DFT results

When K₂TeOF₄ (space group No. 63) (under 4.5 GPa) is calculated with r2SCAN, the calculated band-gap energy is 5.22 eV.

When Al₆P₅As (space group No. 156) is calculated with PW91, the m_h* (harmonic average over directions) is 0.389 m₀.

In experiments on CdSc2S4 (spinel, Fd-3m), the optical gap is 2.3 eV (optical absorption). We ran WC on CdSc₂S₄ (space group No. 82) and found that its calculated band-gap energy is 2.24 eV.

We ran PBE on filled skutterudite CaOs₄Sb₁₂ (space group No. 204) and found that its density is 8.947 g cm⁻³, its avg. NN distance r_NN is 2.707 Å, its unit-cell parameter a is 9.434 Å and its average distance from the Ca site to its 12 nearest neighbors is 3.529 Å.

When Hg₂Sn₂STe₃ (space group No. 47) is calculated with PBE, the enthalpy of formation is -0.17 eV/atom.

When NaLiCl₂ (space group No. 123) ((001) in-plane biaxial strain of -1.5%) is calculated with PBE (remark: without LO-TO splitting), the highest Γ-point phonon frequency is 235 cm⁻¹.

We ran PBE+D4 on Cu2SbI (space group P3m1) and found that its calculated band-gap energy is 0.00 eV.

When KCuNbN₂ (space group No. 115) is calculated with LDA, the volume per atom is 16.1 Å³ per atom.

When Sb₂SSeTe (space group No. 160) (+1.5% (0001) biaxial strain, out-of-plane dimension fixed) is calculated with MACE-MPA-0+D3(BJ) (machine-learned potential), the softest optical mode frequency at q = 0 (negative if unstable) is 54.09 cm⁻¹.

When PbRuO3 (space group Pm-3m) is calculated with HSE06, the highest spin moment of any atom is 1.093 μB.

When RuRhNi₂Al₄ (space group No. 166) is calculated with r2SCAN, the electronic density of states near the Fermi level (within about 0.2 eV) is 0.508 states/eV per atom.

When FeAl2 (I4/mmm) is measured, a = 3.031, c = 8.496 Å (powder XRD). We ran PBEsol on C11b FeAl₂ and found that its density is 4.872 g cm⁻³, its avg. NN distance r_NN is 2.467 Å, its unit-cell parameter a is 2.972 Å, its cell length c is 8.478 Å and its average distance from the Fe site to its 14 nearest neighbors is 2.680 Å.

When InAl3O6 (space group Pm) is calculated with mBJ (remark: doubtful), the m_h* (harmonic average over directions) is 3.158 m₀.

We ran PBEsol on TaNbCN (space group Pm) (+3% uniaxial strain along [100]) and found that its electronic density of states near the Fermi level (within about 0.2 eV) is 0.575 states/eV per atom, its strain energy per atom is 3.529 meV/atom and its uniaxial stress σ (positive in tension) is 2.927 GPa.

We ran PET-MAD-S 1.6 (machine-learned potential) on K₂NaBiF₆ (space group No. 123) and found that its enthalpy of formation is -2.78 eV/atom.

We ran PET-OMat-S (machine-learned potential) on ZrWN₂ (space group No. 164) and found that its enthalpy of formation is -0.80 eV/atom.